Calculated properties

According to r2SCAN meta-GGA, TaTiGe$_{2}$ [R$\bar{3}$m] (remark: without LO-TO splitting) has a top optical phonon of 276 cm-1.
According to DFT (PBEsol), ordered Ta$_{0.5}$Nb$_{0.5}$C [P$\bar{6}$m2] (remark: without LO-TO splitting) has a top optical phonon of 688 cm-1.
According to DFT (PBEsol), cubic titanium(IV) oxide [Fm$\bar{3}$m] (remark: without LO-TO splitting) has a top optical phonon of 580 cm-1. In experiments on TiO2 (rutile, P42/mnm), the highest zone-centre phonon is 24.78 THz (B2g mode, Raman scattering).
According to DFT-LDA, InBP$_{2}$ [P$\bar{4}$m2] (remark: without LO-TO splitting) has a top optical phonon of 644 cm-1.
According to DFT (PBEsol), boron monophosphide [P6$_{3}$/mmc] (remark: without LO-TO splitting) has a top optical phonon of 398 cm-1. When BP (zinc blende, F-43m) is measured, the highest zone-centre phonon is 794 cm⁻¹ (300 K, Raman scattering).
At the BLYP level, B1 lanthanum monophosphide (at 8 GPa) (remark: without LO-TO splitting) shows a top optical phonon of 180 cm-1.
According to rSCAN, Al2AsSb [P-4m2] (+2% biaxial strain in the (001) plane) (remark: without LO-TO splitting) has a top optical phonon of 353 cm-1.
According to DFT (PBEsol), cubic ruthenium diselenide (remark: without LO-TO splitting) has a top optical phonon of 283 cm-1.
According to PET-OMAD-S (machine-learned potential), pyrite-type platinum diarsenide (remark: without LO-TO splitting) has a top optical phonon of 275 cm-1.
At the DFT (PBEsol) level, GaB$_{2}$P$_{3}$ [I$\bar{4}$m2] (remark: without LO-TO splitting) shows a top optical phonon of 727 cm-1.
At the MACE-MPA-0 (machine-learned potential) level, ZrMoN2 [P-6m2] (remark: doubtful: it relaxed to a cell whose proportions differ from the given one's by over 8%; without LO-TO splitting) shows a top optical phonon of 461 cm-1.
According to PET-MAD-S 1.6 (machine-learned potential), Zr2RuC [P63/mmc] (remark: without LO-TO splitting) has a top optical phonon of 539 cm-1.
According to DFT (PBEsol), HfSiC$_{2}$ [P$\bar{4}$m2] (remark: without LO-TO splitting) has a top optical phonon of 748 cm-1.
According to PET-OMAD-S (machine-learned potential), chalcopyrite cadmium tin diarsenide [I$\bar{4}$2d] (remark: without LO-TO splitting) has a top optical phonon of 222 cm-1.
At the DFT (PBEsol) level, calcium metatantalate [P$\bar{3}$1m] (remark: without LO-TO splitting) shows a top optical phonon of 746 cm-1.
At the DFT (PBE) level, vanadium diboride [P6/mmm] (on the lattice of TaB2) (remark: without LO-TO splitting) shows a top optical phonon of 779 cm-1.
According to PET-OMAD-S (machine-learned potential), alpha-Ti [P63/mmc] (remark: without LO-TO splitting) has a top optical phonon of 228 cm-1.
According to DFT (PBEsol), cubic spinel zinc indate (remark: without LO-TO splitting) has a top optical phonon of 575 cm-1.
According to PBE+D3(BJ), 1T-stannic sulfide (at 4.5 GPa) (remark: without LO-TO splitting) has a top optical phonon of 340 cm-1. Experiment gives SnS2 (P-3m1) at ambient pressure a highest zone-centre phonon of 339 cm⁻¹ (single crystal, room-temperature far-infrared reflectivity).
According to PET-OMAD-S (machine-learned potential), AlRhLi$_{2}$ [F$\bar{4}$3m] (on the lattice of Li2AgAl) (remark: without LO-TO splitting) has a top optical phonon of 376 cm-1.
According to PET-OMAD-S (machine-learned potential), TiNbSiGe [Cmm2] (remark: without LO-TO splitting) has a top optical phonon of 388 cm-1.
At the r2SCAN meta-GGA level, InCuPt$_{2}$ [P4/mmm] (remark: without LO-TO splitting) shows a top optical phonon of 193 cm-1.
According to DFT (PBEsol), ScAlN2 [P3m1] (+0.8% biaxial strain in the (0001) plane) (remark: without LO-TO splitting) has a top optical phonon of 653 cm-1.
At the DFT (PBEsol) level, ordered Ga$_{0.5}$Al$_{0.5}$P [P$\bar{4}$m2] (remark: without LO-TO splitting) shows a top optical phonon of 451 cm-1.
At the DFT (PBEsol) level, CaPb3 [Pm-3m] (on the lattice of LaPb3) (remark: without LO-TO splitting) shows a top optical phonon of 151 cm-1.
According to PET-OMat-S (machine-learned potential), GaAl2P2Sb [Cm] (remark: without LO-TO splitting) has a top optical phonon of 425 cm-1.
According to DFT (PBEsol), rutile tin(IV) oxide [P4$_{2}$/mnm] (at 6 GPa) (remark: without LO-TO splitting) has a top optical phonon of 770 cm-1. In the lab, SnO2 (rutile, P42/mnm) at ambient pressure shows a highest zone-centre phonon of 779.5 cm⁻¹ (powder, 80 K, Raman spectroscopy).
According to PET-OMAD-S (machine-learned potential), Al$_{2}$InP$_{2}$As [I$\bar{4}$m2] (remark: without LO-TO splitting) has a top optical phonon of 413 cm-1.
At the DFT (PBEsol) level, hexagonal cadmium monosulfide (remark: without LO-TO splitting) shows a top optical phonon of 296 cm-1. Experiment gives CdS (F-43m) a highest zone-centre phonon of 246 cm⁻¹ (film, 4.1 nm, 100 K, in situ resonant Raman).
At the DFT (PBEsol) level, rock-salt calcium monotelluride (remark: without LO-TO splitting) shows a top optical phonon of 162 cm-1.
According to PBEsol+D3(BJ), LiAlSi [F-43m] (+1% biaxial strain in the (110) plane) (remark: without LO-TO splitting) has a top optical phonon of 387 cm-1.
According to r2SCAN meta-GGA, Zr$_{2}$HfN$_{3}$ [I4/mmm] (remark: without LO-TO splitting) has a top optical phonon of 509 cm-1.